formula & symmetry & system & functional & remark & result & expt. \\
\hline
Pd-Sn compound PdSn & P6$_{3}$/mmc, No. 194 & (10$\bar{1}$0) facet, 3.5 Å film & r2SCAN & - & surface formation energy 0.97 J m⁻² & - \\
TaNb$_{2}$VN$_{4}$ (tantalum niobium vanadium nitride) & P$\bar{6}$m2, No. 187 & neutral vanadium vacancy (Vac$_\text{V}$), 32-atom cell & optB86b-vdW & - & electronic density of states near the Fermi level (within about 0.4 eV) 0.330 states/eV per atom; spin polarization near the Fermi level 18.26 %; net spin magnetisation per cell 1.417 μB; maximum site-projected spin moment 0.435 μB & - \\
Ba2SrMg & P4mm & - & HSE06 & - & calculated E$_{g}$ 0.00 eV & - \\
TaNb$_{3}$W$_{2}$C$_{3}$ (tantalum niobium tungsten carbide) & P3m1, No. 156 & neutral Nb vacancy (V$_\text{Nb}$) (site 3 of 3), 36-atom cell & PBEsol & - & electronic density of states near the Fermi level (within about 0.4 eV) 0.452 states/eV per atom & - \\
Ba-Sr-Ag-Zn compound BaSrAg$_{2}$Zn$_{2}$ & P$\bar{3}$m1, No. 164 & - & r2SCAN & - & heat of formation -0.26 eV atom⁻¹ & - \\
HgSeTe$_{4}$Zn$_{4}$ & R3m, No. 160 & - & PBEsol & without LO-TO splitting & ω$_{max}$(Γ) 217 cm⁻¹ & - \\
AgCuK$_2$Te$_2$ & P-6m2, No. 187 & - & r2SCAN+rVV10 & - & calculated widest gap in the density of states around E$_{F}$ 0.866 eV; calculated E$_{gap}$ (HOMO-LUMO) 0.866 eV & - \\
Ba-Ir-In compound BaIrIn$_{2}$ & R3m, No. 160 & - & r2SCAN & - & volume 28.5 Å3/atom & BaIrIn2 (Cmcm): volume = 25.71 Å³/atom (diffraction) \\
Sr$_{5}$O$_{4}$ (strontium oxide) & I4/m, No. 87 & - & SevenNet-0 (machine-learned potential) & - & bulk modulus K 55 GPa & - \\
Co$_{3}$NiB$_{4}$ (cobalt nickel boride) & Cm, No. 8 & - & RPA@r2SCAN & - & heat of formation -0.21 eV atom⁻¹ & - \\
TaPd5Al4 & P4/mmm & (110) surface, 4.2 Å film & HSE06 & - & calculated E$_{g}$ 0.00 eV & - \\
NbInS$_{2}$ (niobium indium sulfide) & P$\bar{6}$m2, No. 187 & (11$\bar{2}$0) facet, 9.8 Å film & r2SCAN & doubtful & electronic density of states near the Fermi level (within about 0.2 eV) 0.354 states/eV per atom & - \\
LiMnO$_{2}$ (lithium manganese oxide) & Fddd, No. 70 & neutral O vacancy (V$_\text{O}$), 32-atom cell & r2SCAN & - & mean radial displacement of the defect's first coordination shell (positive outward) 0.082 angstrom; displacement d$_{max}$ of the most displaced host atom 0.268 angstrom & - \\
Y-Au-Ag compound Y$_{2}$AuAg$_{3}$ & P4mm, No. 99 & (110) facet, 10.4 Å film & r2SCAN & doubtful & electronic density of states near the Fermi level (within about 0.2 eV) 0.588 states/eV per atom & - \\
MgHf3Ti2Ni6 & Immm & - & PBEsol & - & heat of formation -0.40 eV atom⁻¹ & - \\
CdLiPSe$_{4}$ (100) & I$\bar{4}$, No. 82 & 6.2 Å film & HISS+SOC & - & valence band maximum below the vacuum level 6.87 eV & - \\
BiSbSeTe$_{2}$ & R$\bar{3}$m, No. 166 & 2D form, 1 layer & rVV10 & doubtful & EA 4.63 eV & - \\
PdSnSe$_{3}$ (palladium tin selenide) & P2$_{1}$/m, No. 11 & 2D form, 1 layer & rVV10 & - & heat of formation -0.23 eV atom⁻¹ & - \\
Ga$_{3}$Al$_{5}$As$_{8}$ (gallium aluminum arsenide) & Pm, No. 6 & - & r2SCAN & - & calculated widest gap in the density of states around E$_{F}$ 1.779 eV; calculated E$_{gap}$ (HOMO-LUMO) 1.779 eV & - \\
BaO$_{4}$S (100) & Pnma, No. 62 & 8.8 Å film & r2SCAN+D3(BJ)-ATM & - & EA 0.78 eV & - \\
Y-Cu-Ga-Al compound Y$_{3}$CuGa$_{2}$Al$_{3}$ & P$\bar{6}$2m, No. 189 & (10$\bar{1}$0) facet, 12.0 Å film & r2SCAN & - & electron work function 3.31 eV & - \\
Pt-Au-Zn compound PtAu$_{2}$Zn & P4mm, No. 99 & Zn-site Al (Al$_\text{Zn}$), 1 in 8 & HSE06 & - & electronic density of states near the Fermi level (within about 0.4 eV) 0.251 states/eV per atom & - \\
CaCoAsO4F & C2/c & neutral Ca-on-Co antisite, 32-atom cell, from the pure elements & r2SCAN & - & E$_{f}$ -4.58 eV & - \\
La-Pt-Mg compound La$_{6}$PtMg$_{2}$ & P$\bar{6}$2m, No. 189 & - & r2SCAN & - & electronic density of states near the Fermi level (within about 0.4 eV) 1.086 states/eV per atom & - \\